DFT results

1. S3Se3Sn2Ti [P3m1], -2.4% biaxial strain in the (0001) plane, other dimensions held: r2SCAN+D3(BJ) average nearest-neighbor distance 2.558 Å, shortest center-to-vertex distance in the Ti coordination polyhedron 2.552 Å, largest Ti–ligand distance in the first coordination shell 2.553 Å
2. rutile germanium(IV) oxide: PW91 (remark: doubtful: it includes the strain energy of another functional's geometry) relative energy E_rel (reference: Fd-3m structure) -191.5 meV per atom
3. potassium lutetium sulfide (KLuS2) [R-3m], at 2 GPa: DFT-r2SCAN lowest q = 0 optical phonon frequency ν_opt (minus sign if imaginary) 117.4 cm^-1
4. Nb2RuPt [P4/mmm]: MACE-MPA-0 (machine-learned potential) atomic volume 16.5 Å^3/atom
5. ordered Sn0.25Ge0.5Si0.25O2 [C2/m], +3% biaxial strain in the (001) plane: DFT (LDA) electron effective mass m* 0.25 m_0
6. Hf2V2Si3Ge [Pm]: DFT-PBEsol atomic volume 15.3 Å^3/atom
7. Cu2ZnSnS4 [I-4], +1.6% uniaxial strain along [001]: DFT-PBE atomic volume 20.5 Å^3/atom; vs experimental value: unstrained Cu2ZnSnS4 (I-4): volume 20.02 Å³/atom (293 K, diffraction)
8. Ti2PtCo [P4/mmm]: RPBE E_f -0.56 eV per atom
9. Ag2InSn [P-6m2], +0.75% uniaxial strain along [0001]: DFT-PBE average Poisson strain -0.296 %
10. Pb3Si5 [Pmm2]: DFT-PBE atomic volume 27.9 Å^3/atom
11. sillimanite (Al2SiO5) [Pnma], +1.6% biaxial strain in the (100) plane, other dimensions held: DFT-r2SCAN computed direct band gap 5.860 eV; vs experimental value: unstrained Al2SiO5 (Pnma): band gap 9.1 eV (single crystal, XPS valence edge plus core-level electron energy loss onset)
12. ordered Hf0.5Zr0.5O2 [P-4m2], at 8 GPa: DFT-PBEsol relative volume change -3.656 %
13. ordered AlP0.2As0.8 [I-4], -4.5% biaxial strain in the (001) plane: GFN1-xTB (tight binding) atomic volume 20.6 Å^3/atom
14. ordered Sn0.5Ge0.5 [Imm2], +0.5% biaxial strain in the (001) plane: DFT-PBE atomic volume 30.0 Å^3/atom
15. Ca2O6SnTi [P4/mmm]: AM05+U computed E_gap 2.37 eV
16. L12 Ag3Mg [Pm-3m], +1.5% biaxial strain in the (001) plane: optB88-vdW DOS near EF (about ±0.2 eV) 0.285 states/eV per atom, average electron speed at the Fermi level 12.67 10⁵ m/s, direction-averaged in-plane stress σip (positive for tension) 1.043 GPa
17. Al2Cs3NbSi3 [P-62m]: DFT-PBEsol computed E_gap 0.00 eV
18. BaO2SSn [P4/mmm]: MACE-MPA-0 (machine-learned potential) single-crystal elastic constant C44 34.31 GPa, Poisson's ratio (Hill) 0.227, longitudinal wave velocity of the polycrystalline aggregate 4.862 km/s, aggregate shear-wave velocity VS 2.888 km/s, ΘD (elastic) 359.7 K
19. NiSb2Te4, 2D sheet, +2% biaxial strain in its plane: DFT-PBE average nearest-neighbor distance 2.885 Å, thickness between the outermost atoms 10.29 Å, shortest center-to-vertex distance in the Sb coordination polyhedron 2.990 Å, largest Sb–ligand distance in the first coordination shell 3.214 Å
20. InVC2 [R3m]: DFT-PBEsol E_f 0.68 eV per atom
21. AsIn7P6 [R3m], +1.6% biaxial strain in the (0001) plane, other dimensions held: PET-OMat-S (machine-learned potential) strain energy per atom 5.762 meV per atom, direction-averaged in-plane stress σip (positive for tension) 2.063 GPa
22. HfN3Ru2 [P-3m1]: DFT-PBE atomic volume 10.3 Å^3/atom
23. Al2CNTi4 [P-3m1], at 5 GPa: DFT-PBEsol relative volume change -2.996 %
24. ordered Sn0.5Ge0.5S0.25Se0.75 [Pm], +2.25% shear strain between [001] and [100]: B3LYP computed direct band gap 2.029 eV
25. ordered In0.5Ga0.5Se0.5Te0.5 [P-6m2], +0.5% biaxial strain in the (0001) plane: PBE+D3(BJ) (remark: doubtful: differences from other cells or methods may come from unequal k-meshes, smearings or other settings; without LO-TO splitting) highest optical phonon frequency at Γ 275 cm^-1
26. NiPtSi [F-43m]: DFT-PBE E_f -0.19 eV per atom
27. CCu2N2 [I4/mmm], -2.25% biaxial strain in the (100) plane, other dimensions held: DFT-r2SCAN (remark: without LO-TO splitting) highest optical phonon frequency at Γ 2044 cm^-1
28. CuPd3 [Cmmm], +1.6% biaxial strain in the (001) plane: DFT-PBE DOS near EF (about ±0.2 eV) 1.168 states/eV per atom, average electron speed at the Fermi level 3.185 10⁵ m/s, direction-averaged in-plane stress σip (positive for tension) 4.113 GPa
29. ordered TiSi0.5Ge0.5 [C2/m]: PET-MAD-S 1.6 (machine-learned potential) (remark: without LO-TO splitting) highest optical phonon frequency at Γ 365 cm^-1
30. Pb5SiC2 [P3m1], -0.75% biaxial strain in the (0001) plane: DFT-PBEsol atomic volume 22.4 Å^3/atom
31. NaSbSeTe, sheet, +2.4% uniaxial strain along a shortest lattice vector, other dimensions held: HSEsol ionization potential 5.12 eV
32. Au3Cu3Sn2 [P-6m2]: DFT-r2SCAN atomic volume 17.0 Å^3/atom